Calculated properties

crystal  space group  system  theory  remark  result  measured
ordered In0.375Al0.625N  Cm, no. 8  Mg substitutional on Al (site 4 of 5), 1 in 10  HLE17  doubtful  cell spin magnetic moment 0.996 Bohr magnetons  -
MnBiSe2Br  Pnma  (001) surface, 12.7 Å film  PBEsol  not the ground state  valence band maximum below the vacuum level 4.22 eV  -
Hf3Cu2Al7  R-3m, no. 166  -  r2SCAN  -  density of states within about 0.4 eV of the Fermi energy 0.332 states/eV per atom  -
LuZnSn2  -  (100) film, about 8 Å thick, with Sc for the outermost Lu  r2SCAN  -  work function 4.16 eV  -
Zr3Cr8Al  P3m1  neutral Cr vacancy (site 2 of 4), 36-atom cell  LDA  -  density of states within about 0.4 eV of the Fermi energy 1.062 states/eV per atom  -
MgYIr4  F-43m, no. 216  -  SevenNet-l3i5 (machine-learned potential)  -  ΔE_f -0.57 eV per atom  -
YC2 (yttrium dicarbide)  Fmmm, no. 69  -  MS-PBEl  -  cell volume per atom 14.1 Å^3/atom  YC2 (I4/mmm): volume = 13.95 Å³/atom (diffraction)
AlInGa4SeS5  Cm, no. 8  -  rev-vdW-DF2  -  ΔE_f -0.71 eV per atom  -
Y4RhNi  C2/c, no. 15  (001) surface, 10.1 Å film  HSE06  -  density of states within about 0.2 eV of the Fermi energy 0.664 states/eV per atom  -
CoI2O6  P21, no. 4  (100) surface, 10.8 Å film  r²SCAN+rVV10  -  CBM depth below vacuum 3.90 eV  -
Y3Pd2Sn3  P-62m  -  LDA  -  density of states within about 0.2 eV of the Fermi energy 0.536 states/eV per atom  -
Ag10FeCu5  I4mm  far pair  EAM (force field)  -  defect pairing energy (negative when pairing is favourable) -0.016 eV  -
CaSO4 (calcium sulphate)  I41/a, no. 88  -  PBEsol  -  computed largest gap near E_F 6.081 eV; computed energy of the lowest unoccupied state relative to the highest occupied state 6.081 eV  -
Mn3P  Cmcm, no. 63  (001) surface, 3.4 Å film  HSE06  not the ground state  computed bandgap 0.00 eV  bulk Mn3P (I-4): band gap = 0 eV (a metal, no gap)
SnAs (tin arsenide)  P63/mmc, no. 194  (10-10) surface, 13.7 Å film  r²SCAN+D3(BJ)  -  work function 4.90 eV  -
Co8FeRu5Ni2  I-42m, no. 121  -  HSE06  -  density of states within about 0.4 eV of the Fermi energy 0.436 states/eV per atom; spin polarization around the Fermi energy -29.25 %; largest on-site spin moment 3.299 Bohr magnetons  -